DFT results

Task: estimate the WC result for zinc-blende AlP [F-43m] (on the lattice of GaP).
Answer: hole mass (harmonic mean over directions) 0.339 m_e

Q: What does MACE-MPA-0 (machine-learned potential) give for SiGe [Pm] (-2% uniaxial strain along [001])?
A: The lowest optical phonon at the zone centre (negative if imaginary) is 78.20 cm⁻¹.

Q: What does PBE+D3(BJ) give for InTe [C2/m]?
A: The shortest distance from Te to its first shell of neighbours is 2.905 Å and the longest distance from Te to its first shell of neighbours is 2.929 Å.

Task: estimate the r²SCAN result for Al6NbTa [C2/m, No. 12] (uniaxial strain ∥ [001]: +2.4%).
Answer: calculated band gap 0.00 eV

Q: What does r²SCAN give for SnPbCsCl5 [Fmmm, No. 69]?
A: The calculated band gap is 3.49 eV.

Q: What does GGA-PBEsol give for AlSb [Pa-3, No. 205] (remark: doubtful: the gap is so narrow that the bands may be crossed or inverted)?
A: The calculated smallest direct gap is 0.032 eV.
In experiments on AlSb (zincblende, F-43m), the smallest direct gap is 2.22 eV.

Task: estimate the LDA result for YTe [P63/mmc, No. 194].
Answer: volume 27.7 Å³/atom
Experimentally, YTe (Fm-3m) has a volume of 28.30 Å³/atom (diffraction).

Q: What does GGA-PBE give for NiAs [Cmc21, No. 36]?
A: The density of states within about 0.4 eV of the Fermi level is 0.582 states/eV per atom.

Task: estimate the GLLB-SC result for antifluorite Mg2Ge (P = 3 GPa).
Answer: hole mass (harmonic mean over directions) 0.225 m_e
In the lab, Mg2Ge (CaF2 type, Fm-3m) at ambient pressure shows a hole mass of 0.31 m_e (single value for the two degenerate upper valence bands).

Task: estimate the GGA-PBE result for cubic TaPb2ScO6 [Fm-3m, No. 225].
Answer: formation energy -2.33 eV/atom

Task: estimate the r²SCAN result for Ba3B2As4 [P212121] (at 4 GPa).
Answer: hole mass (harmonic mean over directions) 1.804 m_e

Task: estimate the MACE-MPA-0 (machine-learned potential) result for GaBAs2 [F-43m].
Answer: volume 18.8 Å³/atom

Task: estimate the PBE+D3(BJ) result for WNbSe4 [P-6m2, No. 187] ((0001) biaxial strain, ε = +2.4%).
Answer: lattice constant a 3.425 Å, lattice constant c 12.54 Å, density 7.725 g/cm³, mean distance to the nearest neighbour 2.578 Å, shortest distance from Se to its first shell of neighbours 2.563 Å and longest distance from Se to its first shell of neighbours 2.593 Å

Q: What does r²SCAN give for Na2VO3 [Cmc21]?
A: The magnetic moment is 0.17 μB/atom.

Task: estimate the GGA-PBEsol result for Ga3PAs2 [Cc, No. 9].
Answer: density 4.961 g/cm³, mean distance to the nearest neighbour 2.388 Å, lattice constant a 6.838 Å, lattice constant b 11.85 Å, lattice constant c 6.836 Å and β of the conventional cell 109.4 °

Task: estimate the GLLB-SC result for Mo4Se3Te5 [Pm, No. 6].
Answer: hole mass (harmonic mean over directions) 1.455 m_e

Task: estimate the GGA-PBEsol result for IrGe [Pnma, No. 62] ((001) biaxial strain, ε = -0.5%).
Answer: density of states within about 0.2 eV of the Fermi level 0.560 states/eV per atom, energy relative to the unstrained cell 0.872 meV/atom and mean in-plane stress, positive in tension -1.427 GPa

Q: What does LDA give for D0a Ni3Mo (in the NbNi3 lattice)?
A: The density of states within about 0.2 eV of the Fermi level is 0.852 states/eV per atom.

Q: What does GGA-PBE give for shandite-type Pb2Rh3S2 (in the Rh3Pb2Se2 lattice)?
A: The density of states within about 0.2 eV of the Fermi level is 0.476 states/eV per atom.

Task: estimate the PET-OMAD-S (machine-learned potential) result for InAuSe2 [I4/mcm, No. 140].
Answer: formation energy 0.06 eV/atom

Q: What does BLYP give for Ta2GeSi3 [Amm2, No. 38] (in the W2GeSi3 lattice)?
A: The calculated band gap is 0.00 eV.
In the lab, unstrained TaGe0.5Si1.5 (alloy) shows a band gap of 0 eV (metallic, no gap).

Task: estimate the GGA-PBEsol result for Pt [Fm-3m, No. 225].
Answer: elastic constant C44 78.18 GPa, Poisson's ratio (Hill average) 0.395, longitudinal speed of sound in a polycrystal 4.184 km/s, transverse speed of sound in a polycrystal 1.744 km/s and elastic Debye temperature 238.1 K
As measured, Pt (Fm-3m) has a C44 of 76 GPa (fcc), a Poisson's ratio of 0.39 (fcc, 293 K), a longitudinal speed of sound of 3.96 km/s (polycrystal, 293 K), a transverse speed of sound of 1730 m/s (293 K) and a Debye temperature of 229 K (calorimetric, low-temperature limit).

Q: What does PBE+D3(BJ) give for Ti2Cl3I3 [Amm2] (+0.5% uniaxial strain along [100])?
A: The magnetic moment is 0.04 μB/atom.

Q: What does CHGNet 0.3.0 (machine-learned potential) give for orthorhombic Mo2C (P = 2.5 GPa)?
A: The volume is 12.5 Å³/atom.

Q: What does GGA-PBE give for NaCsCl2 [R-3m, No. 166] (remark: without LO-TO splitting)?
A: The highest zone-center phonon is 154 cm-1.

Task: estimate the PET-OMat-S+D3(BJ) (machine-learned potential) result for Mo4S4SeTe3 [Pm].
Answer: bulk modulus 51 GPa

Q: What does GGA-PBE give for wurtzite AlN?
A: The hole mass (harmonic mean over directions) is 0.666 m_e.

Q: What does r²SCAN give for SnPb6AlZr10 [P-31m, No. 162] (uniaxial strain ∥ [11-20]: +2.25%)?
A: The lattice constant c is 5.958 Å, the density is 9.252 g/cm³, the mean distance to the nearest neighbour is 2.935 Å, the shortest distance from Pb to its first shell of neighbours is 3.033 Å, the longest distance from Pb to its first shell of neighbours is 3.829 Å and the mean transverse strain is -0.519 %.

Task: estimate the GGA-PBE result for La2Co2AlAs [P4mm].
Answer: density of states within about 0.2 eV of the Fermi level 0.651 states/eV per atom, spin polarisation near the Fermi level 24.46 % and largest spin moment on one atom 0.561 μB

Task: estimate the LDA result for MnP-type PdSi.
Answer: formation energy -0.62 eV/atom
When it is measured, the formation enthalpy is -57.7 kJ/mol (298 K).

Task: estimate the HSE06 result for SnSi3O8 [Cmmm, No. 65].
Answer: calculated band gap 5.73 eV

Q: What does LDA give for TiSe2 [P-3m1, No. 164] (in the SnSe2 lattice)?
A: The lowest optical phonon at the zone centre (negative if imaginary) is -43.44 cm⁻¹.